Formula; Space group; Case; Theory; Result; lab value
orthorhombic InGaAl3As5; No. 44; -; PBEsol; "lattice constant a 4.071 Å; lattice constant b 4.075 Å; lattice constant c 28.77 Å; density 4.454 g/cm³; mean distance to the nearest neighbour 2.478 Å"; -
cubic SrZrFe4; No. 216; pressure: 16 GPa; PBE; "lattice constant a 6.973 Å; density 7.878 g/cm³; mean distance to the nearest neighbour 2.599 Å; shortest distance from Sr to its first shell of neighbours 2.892 Å; longest distance from Sr to its first shell of neighbours 3.020 Å; change in volume -13.19 %"; -
Ni8Ge3Si; Pmm2; -; r²SCAN; "lattice constant a 3.956 Å; lattice constant b 5.011 Å; lattice constant c 6.843 Å; density 8.759 g/cm³; mean distance to the nearest neighbour 2.342 Å; shortest distance from Ge to its first shell of neighbours 2.275 Å"; -
orthorhombic CoRhBO4; No. 62; -; PBE+U; "lattice constant a 10.16 Å; lattice constant b 5.998 Å; lattice constant c 4.461 Å"; -
monoclinic K3FeAs2O8; No. 15; -; PBE+U; "lattice constant a 9.725 Å; lattice constant b 5.520 Å; lattice constant c 15.86 Å; β of the conventional cell 90.50 °"; -
monoclinic ordered MoS1.25Se0.75; No. 6; under biaxial strain of -2.4% in the (001) plane; PBE+D3(BJ); "lattice constant a 5.395 Å; lattice constant b 3.119 Å; lattice constant c 12.52 Å; density 6.155 g/cm³; mean distance to the nearest neighbour 2.415 Å; shortest distance from S to its first shell of neighbours 2.380 Å"; -
tetragonal W6RhPt; No. 123; -; r²SCAN; "lattice constant a 3.960 Å; lattice constant c 7.929 Å; density 18.71 g/cm³; mean distance to the nearest neighbour 2.795 Å"; -
La3YO6; Pm; -; PBE; "lattice constant a 6.111 Å; lattice constant b 3.896 Å; lattice constant c 6.692 Å; density 6.269 g/cm³; mean distance to the nearest neighbour 2.351 Å; β of the conventional cell 90.44 °"; -
monoclinic Y6InAlN8; No. 12; uniaxial strain ∥ [100]: +0.75%; PBEsol; "lattice constant a 21.84 Å; lattice constant b 3.377 Å; lattice constant c 5.835 Å; density 6.100 g/cm³; mean distance to the nearest neighbour 2.330 Å; shortest distance from Al to its first shell of neighbours 2.199 Å"; -
monoclinic TlVSi2O6; No. 15; -; PBE+U; "lattice constant a 10.02 Å; lattice constant b 9.335 Å; lattice constant c 5.475 Å; β of the conventional cell 103.5 °"; -
orthorhombic ordered Ga0.5Al0.5N; No. 26; uniaxial strain ∥ [010]: -3%; PBEsol; "lattice constant a 3.182 Å; lattice constant b 5.278 Å; lattice constant c 5.122 Å; density 4.815 g/cm³; mean distance to the nearest neighbour 1.891 Å; shortest distance from Ga to its first shell of neighbours 1.930 Å"; -
tetragonal NaAlSi; No. 129; uniaxial strain ∥ [001]: +0.75%; PBEsol; "lattice constant a 4.098 Å; lattice constant c 7.353 Å; density 2.099 g/cm³; mean distance to the nearest neighbour 2.745 Å; shortest distance from Na to its first shell of neighbours 3.112 Å; longest distance from Na to its first shell of neighbours 3.528 Å"; unstrained NaAlSi (anti-PbFCl type, tetragonal, P4/nmm): a = 4.122, c = 7.363 Å (XRD)
trigonal Ti2MoCu3; No. 156; pressure: 15 GPa; PBEsol; "lattice constant a 2.587 Å; lattice constant c 13.14 Å; density 8.331 g/cm³; mean distance to the nearest neighbour 2.552 Å"; -
orthorhombic ordered Hf0.2Ti0.8N; No. 71; pressure: 8 GPa; PBE; "lattice constant a 3.024 Å; lattice constant b 4.283 Å; lattice constant c 15.13 Å; density 7.457 g/cm³; mean distance to the nearest neighbour 2.112 Å; shortest distance from Hf to its first shell of neighbours 2.141 Å"; -
trigonal ordered MgBr1.5I0.5; No. 156; -; PBE+D3(BJ); "lattice constant a 3.903 Å; lattice constant c 12.78 Å; density 4.090 g/cm³; mean distance to the nearest neighbour 2.721 Å; shortest distance from I to its first shell of neighbours 2.859 Å; longest distance from I to its first shell of neighbours 2.859 Å"; -
monoclinic ordered NiSi0.25Ge0.75; No. 6; under biaxial strain of +1% in the (001) plane; PBE; "lattice constant a 5.404 Å; lattice constant b 3.479 Å; lattice constant c 5.736 Å; density 7.405 g/cm³; mean distance to the nearest neighbour 2.343 Å; shortest distance from Ge to its first shell of neighbours 2.352 Å"; -
LiCuMn2O4; P-1; -1.2% biaxial strain in the (001) plane; PBE; "lattice constant a 3.195 Å; lattice constant b 5.171 Å; lattice constant c 5.851 Å; density 4.316 g/cm³; mean distance to the nearest neighbour 1.845 Å; shortest distance from Cu to its first shell of neighbours 1.820 Å"; -
B2 HfOs; -; -; PBE; "lattice constant a 3.254 Å; density 17.76 g/cm³; mean distance to the nearest neighbour 2.818 Å; shortest distance from Os to its first shell of neighbours 2.818 Å; longest distance from Os to its first shell of neighbours 2.818 Å"; a = 3.239 Å (CsCl type)
fluorite-type SrCl2; No. 225; -; PBE; "lattice constant a 7.039 Å; density 3.018 g/cm³; mean distance to the nearest neighbour 3.048 Å"; a = 6.99 Å (CaF2 type), density 3.052 g/cm³ (fluorite, 300 K, X-ray)
tetragonal Sr2AlTaO6; No. 123; under biaxial strain of -1% in the (001) plane; PBEsol; "lattice constant a 3.885 Å; lattice constant c 7.852 Å; density 6.714 g/cm³; mean distance to the nearest neighbour 2.073 Å; shortest distance from Ta to its first shell of neighbours 1.942 Å; longest distance from Ta to its first shell of neighbours 1.969 Å"; -
orthorhombic ordered Mg0.5Zn0.5O; No. 25; -; PBEsol; "lattice constant a 3.005 Å; lattice constant b 4.240 Å; lattice constant c 8.992 Å; density 5.290 g/cm³; mean distance to the nearest neighbour 2.109 Å; shortest distance from Zn to another atom 2.120 Å"; -
tetragonal ScNbO4; No. 115; pressure: 8 GPa; PBE; "lattice constant a 3.480 Å; lattice constant c 5.141 Å; density 5.384 g/cm³; mean distance to the nearest neighbour 2.007 Å; shortest distance from O to its first shell of neighbours 1.971 Å; longest distance from O to its first shell of neighbours 2.043 Å"; -
Li8NiSb3; P63/mcm; -; PBE; "lattice constant a 7.752 Å; lattice constant c 8.089 Å"; -
A-type Pr2O3; No. 164; uniaxial strain ∥ [1-100]: -1.5%; PBE; "lattice constant a 3.798 Å; lattice constant c 6.034 Å; density 7.177 g/cm³; mean distance to the nearest neighbour 2.358 Å; shortest distance from Pr to its first shell of neighbours 2.301 Å; longest distance from Pr to its first shell of neighbours 2.690 Å"; unstrained Pr2O3 (hexagonal, P-3m1): a = 3.857, c = 6.012 Å, density 7.07 g/cm³
hexagonal Ti3V3Sn5; No. 194; -; PBE; "lattice constant a 9.160 Å; lattice constant c 5.685 Å"; -
trigonal HfSSe; No. 156; uniaxial strain ∥ [0001]: -4.5%; PBE+D3(BJ); "lattice constant a 3.671 Å; lattice constant c 5.658 Å; density 7.282 g/cm³; mean distance to the nearest neighbour 2.574 Å; shortest distance from Hf to its first shell of neighbours 2.530 Å; longest distance from Hf to its first shell of neighbours 2.662 Å"; -
4H-CdI2; No. 186; -; PBE+D3(BJ); "lattice constant a 4.245 Å; lattice constant c 13.62 Å; density 5.722 g/cm³; mean distance to the nearest neighbour 3.001 Å"; a = 4.24, c = 13.67 Å (Cd(OH)Cl type (C27)), density 5.67 g/cm³
monoclinic ordered Ge0.75Si0.25; No. 8; -; PBE; "lattice constant a 13.31 Å; lattice constant b 4.018 Å; lattice constant c 11.35 Å; density 4.464 g/cm³; mean distance to the nearest neighbour 2.433 Å; β of the conventional cell 115.2 °"; -
BaAl2ZrO6; P21/m; at 1.5 GPa; PBEsol; "lattice constant a 5.299 Å; lattice constant b 9.571 Å; lattice constant c 5.354 Å; density 4.630 g/cm³; mean distance to the nearest neighbour 1.866 Å; shortest distance from O to its first shell of neighbours 1.735 Å"; -
hexagonal La2O3; No. 164; under biaxial strain of +3% in the (0001) plane; PBE; "lattice constant a 4.056 Å; lattice constant c 5.957 Å; density 6.376 g/cm³; mean distance to the nearest neighbour 2.473 Å; shortest distance from O to its first shell of neighbours 2.401 Å; longest distance from O to its first shell of neighbours 2.764 Å"; unstrained La2O3 (P-3m1): a = 3.938, c = 6.136 Å (298 K), density 6.51 g/cm³ (approximate)
LuNbS6; -; sheet; PBEsol; "lattice constant a 3.436 Å; lattice constant b 5.044 Å; mean distance to the nearest neighbour 2.310 Å; height between the outermost atoms 6.131 Å; shortest distance from Nb to its first shell of neighbours 2.491 Å; longest distance from Nb to its first shell of neighbours 2.639 Å"; -
rhombohedral LuAu3Al7; No. 167; uniaxial strain ∥ [11-20]: +0.5%; r²SCAN; "lattice constant a 8.013 Å; lattice constant c 20.88 Å; density 8.166 g/cm³; mean distance to the nearest neighbour 2.629 Å; shortest distance from Lu to its first shell of neighbours 3.213 Å; longest distance from Lu to its first shell of neighbours 3.357 Å"; unstrained LuAu3Al7 (R-3c): a = 7.991, c = 20.913 Å (diffraction)